DFT results

| crystal | symmetry | system | expt. | theory | remark | result |
|---|---|---|---|---|---|---|
| RaNiBr₆ | R3̄m, No. 166 | - | - | rSCAN | doubtful: it includes the strain energy of another functional's geometry | enthalpy of formation -1.18 eV/atom |
| Ir₃Ru | P4/mmm, No. 123 | - | - | r2SCAN+SOC | - | V/N 14.0 Å³/atom |
| Ni₂B | I4/mcm, No. 140 | uniaxially strained by -1.2% along [001] | unstrained Ni2B (I4/mcm): volume 8.82 Å³/atom (diffraction) | PET-OMAD-S (machine-learned potential) | - | V/N 8.4 Å³/atom |
| LaCu₂Au | P4/mmm, No. 123 | - | - | PET-OMAD-S (machine-learned potential) | doubtful: it relaxed to a cell whose proportions differ from the given one's by over 8% | enthalpy of formation 0.04 eV/atom |
| BeAu₂Br₄ | I4̄2m, No. 121 | - | - | PBEsol+D3(BJ) | - | calculated E_g (direct) 0.929 eV |
| BaTe | P6₃/mmc, No. 194 | under 1.5 GPa pressure | - | PBEsol | without LO-TO splitting | top zone-centre optical mode 126 cm-1 |
| inverse perovskite La₃InO | - | uniaxially strained by +0.75% along [110] | - | MN15-L | - | average DOS within approximately ±0.2 eV of the Fermi level 0.574 states/eV per atom |
| ZnPb₂Br₅Cl | Cm, No. 8 | - | - | SCAN+rVV10 | doubtful: it includes the strain energy of another functional's geometry | enthalpy of formation -1.14 eV/atom |
| Ca₃ZnO₄ | Cmmm, No. 65 | - | - | mTASK | - | calculated E_g (direct) 5.094 eV |
| RuAl₂ | I4/mmm, No. 139 | -2.25% [110] uniaxial strain, lateral dimensions fixed | - | r²SCAN | without LO-TO splitting | top zone-centre optical mode 466 cm-1 |
| FeRuAl4 | Cmmm | - | - | r²SCAN | - | longitudinal wave speed c_L in a polycrystal 7.894 km s⁻¹; polycrystalline shear wave velocity 4.835 km s⁻¹; θ_D^el 673.5 K |
| PbNb₂O₆ | C2/m, No. 12 | - | - | MGGAC | doubtful | hole eff. mass (directional harmonic avg.) 0.749 m_0 |
| WRu3 | I4/mmm | - | - | SCAN+rVV10 | - | V/N 13.9 Å³/atom |
| TiMoNi | I4mm, No. 107 | - | - | r2SCAN+rVV10 | - | enthalpy of formation -0.10 eV/atom |
| AgZn₂BO₄ | I4̄2m, No. 121 | - | - | PBEsol | - | electron band mass 0.27 m_0 |
| PdAl₅ | I4/mcm, No. 140 | - | - | PBEsol | without LO-TO splitting | top zone-centre optical mode 423 cm-1 |
| Te₂SeSO₈ | Cm, No. 8 | biaxially strained by +3% in the (010) plane | - | HSE06 | - | calculated band gap 4.27 eV |
| GaAl₄N₅ | Imm2, No. 44 | uniaxially strained by +1% along [100] | - | r2SCANh | - | calculated E_g (direct) 4.493 eV |
| LaYAgZn | F4̄3m, No. 216 | - | - | PBEsol+SOC | without LO-TO splitting | top zone-centre optical mode 128 cm-1 |
| ScRbO₂ | R3̄m, No. 166 | - | ScRbO2 (P63/mmc): volume 14.63 Å³/atom (diffraction) | r²SCAN | - | V/N 14.8 Å³/atom |
| Sr2SeTe | R3m | - | - | HSE06+BSE | - | refractive index n at 589 nm with electron-hole interaction 2.356 |
| Pb2Ti3O8 | C2/m | +1% biaxial strain in the (010) plane | - | r²SCAN | - | V/N 14.1 Å³/atom |
| Zr₂Se | P6₃/mmc, No. 194 | - | - | r²SCAN | - | calculated band gap 0.00 eV |
| Ga₅P₄Sb | I4̄m2, No. 119 | - | - | TASK | - | electron band mass 0.28 m_0 |